RbInSe2 (I4/mcm); HSE06; calculated E$_g$ (direct) 2.71 eV
TeO$_2$ (tellurium(IV) oxide) (P2$_1$/c); optB86b-vdW; mean atomic volume 15 Å³/atom [experiment: TeO2 (P41212): volume 14.70 Å³/atom (diffraction)]
Ti$_2$Os (P-3m1); r²SCAN; crystallographic density D$_x$ 10.35 g cm⁻³; cohesive energy E$_c$ 6.39 eV/atom; DOS at E$_F$ 0.469 per eV per atom
AcTeSe (P4/nmm); r²SCAN; magnetic moment per atom 0.0 μB per atom
Na$_5$Ge(PO$_4$)$_3$ (R32); r²SCAN; static relative permittivity 12
Pd$_7$Be (R3); PBEsol; crystallographic density D$_x$ 11.18 g cm⁻³; DOS at E$_F$ 1.45 per eV per atom
BaIn$_2$O$_4$ (Fd-3m); r²SCAN; highest Γ-point phonon frequency without LO–TO splitting 597 cm-1; position of the strongest IR band 324 cm-1; strength of the most intense infrared absorption line normalised to the summed strength of all lines 79 %; band strength A of the most intense infrared absorption 3479 km/mol per formula unit; total IR intensity per unit volume 39.32 km/mol per Å³
Ca4GeS5 (I4/mmm); r2SCAN with spin-orbit coupling; r²SCAN band gap including spin–orbit coupling 1.22 eV
YRuSi$_3$ (I4mm); r²SCAN; E$_f$ -0.7 eV/atom
ThAg$_2$As$_2$ (P-3m1); r²SCAN (remark: without LO-TO splitting); highest phonon wavenumber at q = 0 (without LO–TO splitting) 184 cm-1
Pd$_2$AgAu (I4/mmm); r²SCAN; ω$_{log}$ (r2SCAN) 10.9 meV; λ × mean-squared phonon energy 23 meV²
SrMg$_2$Al$_2$N$_4$ (P4/m), temperature: 300; r²SCAN; lattice contribution to the thermal conductivity at 300 K, maximized over direction (Boltzmann equation, r2SCAN functional) 15.51 W/m·K; κ$_L$ (avg., isotopically pure, 300 K, r2SCAN-BTE) 9.44 W/m·K; four-phonon scattering rate of heat-carrying phonons normalized to their total rate at 300 K (Boltzmann equation, r2SCAN functional) 8 %; r2SCAN BTE mean free path Λ$_{50}$ at 50% thermal conductivity accumulation at 300 K 12.3 nm
AgCdVO$_4$ (P1); r²SCAN; calculated band gap 2.2 eV
Ti$_2$H$_3$ (P4$_2$/mcm); r²SCAN; crystallographic density D$_x$ 3.97 g cm⁻³; energy relative to the most stable decomposition products 5 meV per atom; cohesive energy E$_c$ 3.76 eV/atom; DOS at E$_F$ 0.26 per eV per atom
Li$_2$PdS$_2$ (Immm); r2SCAN+rVV10; magnetic moment per atom 0.0 μB per atom
GaTeI (Pnnm); HSE06+D3; calculated band gap 2.4 eV
CsAu$_3$S$_2$ (P-3m1); DD-r2SCANH with spin-orbit coupling; difference between the lowest direct and fundamental band gaps (E$_{dir}$ − E$_g$) in DD-r2SCANH 0.00 eV
Tl$_2$SnCl$_6$ (thallium hexachlorostannate) (Fm-3m); HSE06; calculated E$_g$ (direct) 3.70 eV
TlBiF$_4$ (P4/mmm); HSE06; calculated band gap 4.5 eV
SnSbTe (P4/nmm); r²SCAN; spectral width of the hyperbolic region 0.18 eV; CIELAB chroma C*$_{ab}$ 1; lightness L* 90; redness (a*) 1; CIELAB yellow-blue coordinate b* 1; minimum plasma frequency over polarization directions 0.82 eV
ScOCl (scandium oxide chloride) (Cmcm); r²SCAN; mean atomic volume 20 Å³/atom
V2O5 (C2); r²SCAN (remark: without LO-TO splitting); highest phonon wavenumber at q = 0 (without LO–TO splitting) 1044 cm-1 [experiment: V2O5 (Pmmn): highest zone-centre phonon 992 cm⁻¹ (Raman spectroscopy)]
alpha-aluminium oxide hydroxide; HSE06; calculated band gap 7.7 eV
RbPd$_4$S$_2$ (Cmmm); r2SCAN+rVV10; net transport spin polarization along the majority-spin direction 5 %; root-mean-square band velocity at E$_F$ 2.50 10⁵ m/s; lowest plasma frequency ω$_p$ along any direction 0.90 eV; ρλ figure of merit 22.9 10⁻¹⁶ Ω m²; minimum ρλ over the transport axes 15.6 10⁻¹⁶ Ω m²; worst-axis ρλ product 107.7 10⁻¹⁶ Ω m²
Ta$_3$ReTc$_2$ (P-3m1); phonons alone in r2SCAN, at 300 K; electron MFP at 300 K 50.9 nm
MgNi$_2$Be$_2$ (I4/mmm); r²SCAN; mean atomic volume 11 Å³/atom
Pb$_2$Ge$_{10}$Te$_{11}$I$_2$ (Cm); r2SCAN+rVV10; E$_f$ -0.1 eV/atom
pyrite-type SiP2 (Pa-3); time-dependent LDA; main peak position of the TDDFT energy-loss function 20.1 eV
FrCl3 (R-3m); G0W0 with spin-orbit coupling; calculated band gap 5.2 eV
PtGa (Pnma); PBEsol; crystallographic density D$_x$ 13.59 g cm⁻³; DOS at E$_F$ 0.33 per eV per atom
LiMgIn (I4mm); r²SCAN; integrated solar absorptance A$_{sol}$ of an optically flat surface 26 %; −ε$_1$/ε$_2$ at 350 nm 1.95; reflectance (350 nm) 78 %; luminous transmittance in daylight (10 nm film) 13 %; reflectance difference between polarizations at 350 nm 2 points
low-temperature monoclinic barium bismuth oxide (P2$_1$/c); r²SCAN; high-frequency dielectric constant 8.40; lowest optical phonon frequency ω$_{opt}$(Γ) 26 cm-1; highest Γ-point phonon frequency including LO–TO splitting 568 cm-1; mean polar phonon frequency 138 cm-1 [experiment: BaBiO3 (C2/m): electronic permittivity 5 (fit of reflectivity spectra)]